Calculated properties

## BiCs₄Dy₂PrS₇Se (#160)
r²SCAN with the gap of HSE06, with independent particles results
193 nm k value of the film: 1.12
real part of the film's complex refractive index at 193 nm: 2.20

## Au₃VTe₄ (gold vanadium telluride) (#215)
r²SCAN+rVV10 results
formation energy from the elements: -0.14 eV atom⁻¹

## Ti2IrCuGe2 (I-42d), wavelength: 193
HSE06 with independent particles results
α_HSE06(193 nm): 146.88 per μm
independent-particle optical dielectric constant from the HSE06 band structure: 17.76

## FeSi-type osmium monosilicide, temperature: 600, bands: hse06, carriers: holes, doping: 19
derived from AMSET without the carriers' screening of phonons (r²SCAN's bands fitted to HSE06's, with spin-orbit coupling), and from the phonons' Boltzmann equation (r²SCAN) results
maximum p-type thermoelectric figure of merit at 600 K (κ_L scaled from 300 K): 0.21

## Zn-Ga compound ZnGa₃ (#221)
DFT (r2SCAN) results
G-modulus: 8 GPa
elastic modulus (E): 24 GPa

## aluminum telluride (Al₂Te₃) (#44)
r²SCAN+rVV10 results
calculated Kane energy parameter of the lowest vertical band-to-band transition: 0.01 eV

## Cu₂MgO₄ (copper magnesium oxide) (#88)
r²SCAN+U results
volume per atom: 9.6 A^3/atom

## Sr6CaY2O9 (P-31m)
r²SCAN+rVV10 results
G-modulus: 71 GPa
elastic modulus (E): 177 GPa

## Be3V2O8 (P-4)
DFT (r2SCAN) results
total magnetic moment per atom: 0.00 μ_B/atom

## TaWGe (Ima2), spin-orbit: if heavy
Eliashberg theory (on r²SCAN's linear response, with PBEsol's spin-orbit correction) results
superconducting transition temperature from isotropic Eliashberg theory: 4.0 K
T_c (anisotropic Eliashberg, r2SCAN, any SOC correction included): 4.3 K
λ: 0.72
r2SCAN logarithmically averaged phonon energy ħω_log, with the spin-orbit coupling correction if any: 12.5 meV
linear specific heat coefficient γ_el (r2SCAN, incl. any SOC correction): 6.42 mJ/(mol K²)
clean-limit London penetration depth: 69 nm

## L12 Fe₃Ge
phonons alone in PBEsol, with the spins held in order, at 300 K results
ρ_ph(300 K): 23.71 micro-ohm cm
phonon-limited electron mean free path at 300 K: 12.9 nm

## Tm₃YO₆ (thulium yttrium oxide) (#206)
hybrid DFT (HSE06) results
remark: 4f levels left out
calculated band gap E_g: 5.70 eV

## Pb₅Bi₄Sn₂Te₁₃ (lead bismuth tin telluride) (#2)
DFT (r2SCAN) results
formation energy from the elements: -0.34 eV atom⁻¹

## Lu2Sn2O7 (Fd-3m)
G0W0 with spin-orbit coupling results
calculated band gap E_g: 5.04 eV

## Cd-In compound CdIn (#88), (231) surface plane
DFT (r2SCAN) results
work function Φ: 3.95 eV

## Ca₂GeSe₃ (#8)
r²SCAN+rVV10 results
volume per atom: 25.3 A^3/atom

## SrRu₂O₆ (strontium ruthenium oxide) (#162)
DFT (r2SCAN) results
density: 5.17 g/cm^3
energy relative to competing phases: -46 meV/atom
cohesion energy: 5.16 eV atom⁻¹

## WO2 (Fm-3m)
hybrid DFT (HSE06) results
calculated band gap E_g: 2.21 eV

## Hf-Ti-Pt-Sn compound Hf₃TiPt₄Sn₄ (#215)
DFT (r2SCAN) results
total magnetic moment per atom: 0.00 μ_B/atom

## GaSe (P-6m2)
vdW-DF3-opt2 results
volume per atom: 24.8 A^3/atom
lab value: volume 24.14 Å³/atom (diffraction)

## NdSeTe (#129)
r²SCAN+rVV10 results
bulk modulus: 69 GPa

## WGaSi (P4/nmm)
DFT (r2SCAN) results
formation energy from the elements: -0.06 eV atom⁻¹

## iron silicon sulfide (Fe₂SiS₄) (#111)
Meep, on r²SCAN with the gap of HSE06 results
polarization extinction ratio (PER) of the wire grid at 193 nm: 23.6 dB
wire-grid polarizer transmittance at 193 nm: 34 %

## CuZn₂AlTe₄ (copper zinc aluminum telluride) (#82)
DD-RSH-CAM with spin-orbit coupling results
calculated band gap E_g: 2.22 eV